## CoFeVO4 (P41)
r²SCAN+U results
modulus of rigidity: 69 GPa
elastic modulus: 184 GPa

## orthorhombic GeSbTe (#52)
HSE06+D3 results
magnetic moment: 0.00 μB per atom

## Cs2TlCuVTe4 (P212121)
DFT (r2SCAN) results
remark: the magnetic order is undecided
magnetic moment: 0.00 μB per atom

## Hg3Be4Te7 (C2), (22-3) surface
DFT (r2SCAN) results
surface energy γ: 0.28 J/m²

## monoclinic Ag2SiO3 (silver metasilicate) (#14), temperature: 300
DFT (r2SCAN) results
max. principal κ_L (300 K, BTE, r2SCAN): 1.24 W m-1 K-1
Tr(κ_L)/3 of the isotopically pure material at 300 K (BTE, r2SCAN functional): 1.00 W m-1 K-1
4-phonon to total scattering rate ratio for heat-carrying modes (phonon BTE, r2SCAN, 300 K): 13.7 %
phonon mean free path at which the normalized cumulative κ_L reaches 0.5 (BTE with r2SCAN, T = 300 K): 8.5 nm
r2SCAN phonon thermal conductivity in the a direction at 300 K from Boltzmann transport theory: 0.71 W m-1 K-1
lattice contribution to the thermal conductivity along b at 300 K (Boltzmann transport, r2SCAN meta-GGA): 1.04 W m-1 K-1

## wurtzite magnesium telluride, start: r²SCAN
GW (G₀W₀@r²SCAN) results
calculated energy band gap: 4.07 eV
measured: band gap = 3.49 eV (β, wurtzite, direct)

## orthorhombic LiCuSi (#62)
DFT (r2SCAN) results
incompressibility: 75 GPa

## Ti4N3 (Cmmm)
anisotropic Eliashberg theory in PBEsol results
T_c obtained by solving the anisotropic Eliashberg equations: 1.0 K

## baddeleyite-type titania (#14)
r²SCANh results
average volume per atom: 9.6 Å3/atom
measured: volume = 8.68 Å³/atom (diffraction)

## Mg2Si5As8 (P-4)
DFT (r2SCAN) results
density: 3.81 g/cc
ΔE vs. competing phases: 149 meV per atom
crystal binding energy relative to isolated atoms: 3.45 eV per atom

## monoclinic Ba3AlN3 (#12)
hybrid DFT (HSE06) results
calculated energy band gap: 1.72 eV

## TiTaO4 (P-421m)
r²SCAN+U results
magnetic moment: 0.00 μB per atom

## tetragonal MgNb2Si2 (#127), (210)-oriented surface
DFT (r2SCAN) results
E_vac − E_F: 4.17 eV

## tetragonal TiMoSi4 (#123)
DFT (r2SCAN) results
remark: the magnetic order is undecided
largest site-resolved magnetic moment: 0.11 μB
spontaneous magnetization: 0.00 T
absolute DOS spin polarization at E_F: 0.00 %
min(E_non-FM) − E_FM: 0.0 meV per magnetic atom

## tetragonal Fe9Al3S16 (#115)
DFT (r2SCAN) results
heat of formation: -0.68 eV per atom

## KNa5(PO4)2 (P21)
DFT (r2SCAN) results
heat of formation: -2.36 eV per atom

## cubic Tl2AlHf(AsO4)3 (#198)
DFT (r2SCAN) results
calculated energy band gap: 4.52 eV

## orthorhombic KNa8V3O3S9 (#36)
hybrid DFT (HSE06) results
average volume per atom: 22.1 Å3/atom

## tetragonal ZnSnN2 (zinc tin nitride) (#115)
r²SCAN+rVV10 results
density: 6.61 g/cc
ΔE vs. competing phases: 9 meV per atom
crystal binding energy relative to isolated atoms: 3.83 eV per atom

## trigonal La2WO6 (#159), (10-11)-oriented surface
DFT (r2SCAN) results
surface energy γ: 1.00 J/m²

## Cu2SiO3 (Pmmn)
r²SCAN+U+rVV10 results
modulus of rigidity: 45 GPa
elastic modulus: 122 GPa

## rhombohedral Ga4BiSb3 (#160), (11-20)-oriented surface
DFT (r2SCAN) results
VBM depth below vacuum: 4.55 eV

## trigonal RbLiCrO4 (#159), temperature: 300
Boltzmann equation in PET-MAD, on a structure that the potential relaxed and DFT didn't results
mean relative phonon linewidth at 300 K (BTE, machine-learning potential): 17.09 %

## trigonal PmAl2Ge2 (#164)
DFT (PBEsol) results
average volume per atom: 21.1 Å3/atom